Calculated properties

- SrCoSn3 [I4mm]: PBEsol λ⟨ω²⟩ 63 meV², logarithmically averaged phonon energy ħω_log 11.3 meV
- CaCd2 [P63/mmc]: r2SCAN ΔEf -0.4 eV/atom
- thortveitite-type indium digermanate [C2/m]: r2SCAN+rVV10 mean atomic volume 13 Å3/atom [expt.: volume = 12.54 Å³/atom (diffraction)]
- tetragonal Li7Lu2Ir3 [P4/mmm]: r2SCAN magnetic moment per atom 0.0 μB/atom
- trigonal YGeSbO6 [P312]: HSE06, with faces that a learned potential relaxed and DFT didn't energy of formation of a 5 nm nanocrystal based on surface slabs optimised with an ML potential instead of DFT -2.084 eV/atom
- orthorhombic PbCu2SnTe3 [Pnma]: r2SCAN ε_inf 21.00
- orthorhombic BiAuO3 [Pnma]: r2SCAN ρ_calc 10.27 g/cc, cohesive energy per atom 3.52 eV/atom
- KNa2BN2 [I4/mmm]: r2SCAN static k value 9
- rhombohedral BiSb2Te [R-3m]: r2SCAN magnetic moment per atom 0.0 μB/atom
- AgNO3·H2O [C2]: r2SCAN mean atomic volume 12 Å3/atom
- Li7Mg4N5 [R-3m]: r2SCAN magnetic moment per atom 0.0 μB/atom
- AgCd2AlSe4 [I-42m]: r2SCAN+rVV10 magnetic moment per atom 0.0 μB/atom
- hexagonal Y4NiCu3Si4 [P63/mmc]: r2SCAN, from the optical spectrum plasma frequency of the Drude term 2.82 eV
- Zr3Sn [P63/mmc]: r2SCAN ρ_calc 7.30 g/cc, cohesive energy per atom 5.47 eV/atom, total DOS at the Fermi energy 0.803 per eV per atom
- hexagonal Pd2As [P-62m]: r2SCAN α_sol (flat surface) 41 %, −ε′/ε″ (633 nm) 0.30, R at 633 nm 60 %, visible light transmission (VLT) at 10 nm film thickness 25 %, difference in %R between polarizations (λ = 633 nm) 8 points, plasma frequency anisotropy ωp,mid/ωp,max along the principal axes 1
- SrHgS2 [Pnnm]: r2SCAN ρ_calc 5.18 g/cc, decomposition energy ΔEd (compound minus competing phases) -15 meV atom⁻¹
- Li4CoH4 [I4/m]: r2SCAN+rVV10 site magnetic moment (max.) 1.06 Bohr magnetons, magnetic polarization J 0.16 T, unsigned degree of spin polarisation at EF 100 %, energy advantage of parallel spin alignment over the best alternative arrangement 45 meV per magnetic atom
- hexagonal HfRh6Si3P [P-6m2]: r2SCAN ΔEf -0.9 eV/atom
- LiCuGa [P63/mmc]: r2SCAN mean atomic volume 14 Å3/atom
- hexagonal ZrNiGa [P-62m]: r2SCAN+rVV10 ΔEf -0.7 eV/atom
- ScZr3Ni2 [Fmm2]: r2SCAN mean atomic volume 18 Å3/atom
- CaNiGaGe [Cmcm]: r2SCAN mean atomic volume 18 Å3/atom
- monoclinic Na4Ba5W7O28 [P2]: r2SCAN magnetic moment per atom 0.0 μB/atom
- trigonal CaCd2Sb2 [P-3m1]: r2SCAN, of the electrons alone, at long wavelengths double refraction 0.151, refractive index 3.650
- monoclinic Hg2I2ClF [Cm]: rev-vdW-DF2 magnetic moment per atom 0.0 μB/atom
- BN [P63/mmc]: HSE06 computed energy gap 5.5 eV [expt.: band gap = 6.0 eV (hexagonal)]
- ScIrC [P213]: r2SCAN ΔEf -0.6 eV/atom
- Th3PdAl5 [P-62m]: r2SCAN mean atomic volume 22 Å3/atom
- tetragonal ZnS (zinc(II) sulfide) [P42/mnm]: a calculation of effective masses (r2SCAN on HSE06's structure, without spin-orbit coupling) mh* along the lightest direction 1.30 mₑ, maximum eigenvalue of the hole effective-mass tensor 1.37 mₑ, vertical energy spacing from the valence band edge to the next band below 0.00 eV [expt.: ZnS (phase not stated): hole mass = 0.57 m_e (average weighted mass)]
- tetragonal LuCo4B4 [P42/n]: r2SCAN B0 233 GPa
- orthorhombic YAlSi [Cmcm]: PBEsol ΔEf -0.7 eV/atom
- cubic CaMoPt [F-43m], wavelength: 633, thickness: 10: PBE CIELAB yellow-blue coordinate b* 3, chroma C* 5, α_sol (flat surface) 41 %, visible light transmittance of a 10 nm thick film 37 %, photon-energy span of the hyperbolic band 0.00 eV